ScSbSe3 (P21/m), +2% uniaxial strain along [100] / PET-OMAD-S+D3(BJ) (machine-learned potential) / volume 24.2 Å³ per atom
SZn (P6₃mc), at p = 10 GPa / PET-OMAD-S (machine-learned potential) / volume 17.3 Å³ per atom [measured: SZn (4-layer polytype, P63mc) at ambient pressure: volume 19.81 Å³/atom (diffraction)]
MgCdZnTeO6 (R3) / SevenNet-l3i5 (machine-learned potential) / volume 11.8 Å³ per atom
ordered MgSe₀.₂₅Te₀.₇₅ (I4̄2m), under biaxial strain of +1.6% in the (001) plane / DFT-LDA / volume 30.6 Å³ per atom
Ba₃O₉Sn₂Zr (P3̄m1) / vdW-DF3-opt1 / volume 14.4 Å³ per atom
LiSnBr3 (P21/m) / r2SCAN meta-GGA / volume 32.2 Å³ per atom
Al₂Co₂Si (P3̄m1), +1% [0001] uniaxial strain / r2SCAN meta-GGA / volume 12.7 Å³ per atom
GaInK₂O₄ (P2/m) / HSE06 hybrid DFT / volume 13.3 Å³ per atom
Al₂Li₂S₃Se (C2) / r²SCAN+D3(BJ)-ATM / volume 20.3 Å³ per atom
Se₂Zr (R3̄m) / rev-vdW-DF2 / volume 26.1 Å³ per atom
Nb2GaC MAX phase (P63/mmc) / vdW-DF2 / volume 15.5 Å³ per atom
AuCu (Pmma) / EAM (force field) / volume 14.1 Å³ per atom [measured: AuCu (P4/mmm): volume 14.39 Å³/atom (diffraction)]
Ca₂YZn (P4mm) / DFT (PBEsol) / volume 30.2 Å³ per atom
rock-salt HfN (Fm-3m) / vdW-DF3-opt2 / volume 11.5 Å³ per atom [measured: volume 11.53 Å³/atom (diffraction)]
RuPdSi (F-43m) / PET-OMAD-S (machine-learned potential) / volume 14.5 Å³ per atom
MoVZr₂ (Fm3̄m) / HSE06 hybrid DFT (remark: not the ground state; doubtful) / volume 18.9 Å³ per atom